DFT (PBEsol) run on SnGe [R-3m], +2% biaxial strain in the (0001) plane finished: volume = 30 Å³/atom
PET-OMat-S (machine-learned potential) run on orthorhombic Hg3ZnSTe3 [Amm2, no. 38] finished: volume = 32 Å³/atom
DFT (PBEsol) run on SnO2 [P21] finished: volume = 22 Å³/atom; vs observed: SnO2 (P42/mnm): volume = 11.97 Å³/atom (diffraction)
HSE06 hybrid DFT run on MgBe5S2Te4 [P3m1], +3% uniaxial strain along [0001] finished: volume = 22 Å³/atom
HSE12s run on hexagonal HfTe [P-6m2, no. 187], pressure: 2 GPa finished: volume = 23 Å³/atom
r2SCAN+D3(BJ)-ATM run on orthorhombic Ba2GeO4 [Ama2, no. 40] finished: volume = 18 Å³/atom
DFT (PBEsol) run on Pd2Ni4ZnCd5 [I4/mmm] finished: volume = 15 Å³/atom
PET-MAD-S 1.6 (machine-learned potential) run on monoclinic InGaTlSb3 [Cc, no. 9] finished: volume = 34 Å³/atom
r2SCAN+D3(BJ) run on Hf2TiSe3S3 [P1], at 4.5 GPa finished: volume = 21 Å³/atom
r2SCAN+SOC run on hexagonal MoSi2C3 [P63mc, no. 186] finished: volume = 11 Å³/atom
DFT (PBEsol) run on Zn4La [I4/mmm] finished: volume = 18 Å³/atom; vs observed: Zn4La (Cmcm): volume = 20.01 Å³/atom (296 K, diffraction)
r2SCAN+D3(BJ) run on triclinic NaInP2Se3S3 [P1, no. 1] finished: volume = 24 Å³/atom
r2SCAN meta-GGA run on cubic CoIn [Pm-3m, no. 221] finished: volume = 15 Å³/atom
HSE06+D3 run on HBr phase III [Cmc21], at 1.5 GPa finished: volume = 20 Å³/atom; vs observed: HBr (Cmc21) at ambient pressure: volume = 23.36 Å³/atom (diffraction)
r2SCAN+D3(BJ) run on orthorhombic TaVPt6 [Cmmm, no. 65], biaxially strained by +1.6% in the (001) plane finished: volume = 15 Å³/atom
r2SCAN meta-GGA run on orthorhombic RuGe [Pnma, no. 62] finished: volume = 15 Å³/atom
SCAN+rVV10 run on tetragonal LaYO2F2 [P4mm, no. 99] finished: volume = 15 Å³/atom
DFT (PBEsol) run on tetragonal ordered K1.5Na0.5S [P-4m2, no. 115] finished: volume = 31 Å³/atom
DFT-LDA run on orthorhombic ordered HgSe0.5Te0.5 [Pmmn, no. 59] finished: volume = 25 Å³/atom
PET-OMat-S (machine-learned potential) run on tetragonal AgCu2I4 [I-4, no. 82] finished: volume = 33 Å³/atom
DFT (PBEsol) run on trigonal LaAlGa2 [P-3m1, no. 164] finished: volume = 23 Å³/atom
MS-B86bl run on NaCl-type CdS, -0.5% uniaxial deformation along [111] finished: volume = 21 Å³/atom; vs observed: unstrained CdS (F-43m): volume = 24.81 Å³/atom (diffraction)
MS-PBEl run on trigonal Sc2O2Se [P-3m1, no. 164] finished: volume = 15 Å³/atom
r2SCAN meta-GGA run on orthorhombic ordered Sn0.125Ge0.125Si0.75 [Amm2, no. 38] finished: volume = 22 Å³/atom
DFT-LDA run on hexagonal NbIrCo [P63/mmc, no. 194] finished: volume = 13 Å³/atom
PET-MAD-S 1.6 (machine-learned potential) run on orthorhombic HfRh2Zn [Immm, no. 71] finished: volume = 15 Å³/atom
HSE06 hybrid DFT run on tetragonal KAgSO4 [I-4, no. 82] finished: volume = 19 Å³/atom
DFT (PBEsol) run on tetragonal AlB2P2As [I-4m2, no. 119], biaxially strained by +1% in the (001) plane finished: volume = 15 Å³/atom
r2SCAN meta-GGA run on orthorhombic PtCd3 [Pmmm, no. 47] finished: volume = 19 Å³/atom
DFT (PBEsol) run on orthorhombic Ba2Y2O5 [Ima2, no. 46] finished: volume = 18 Å³/atom
optB88-vdW run on In3Al3P2Sb4 [P3m1], at 6 GPa finished: volume = 27 Å³/atom
PET-OMat-S (machine-learned potential) run on rhombohedral Bi [R-3m, no. 166], biaxially strained by +0.8% in the (11-20) plane finished: volume = 37 Å³/atom; vs observed: unstrained Bi (R-3m): volume = 34.99 Å³/atom (4 K, diffraction)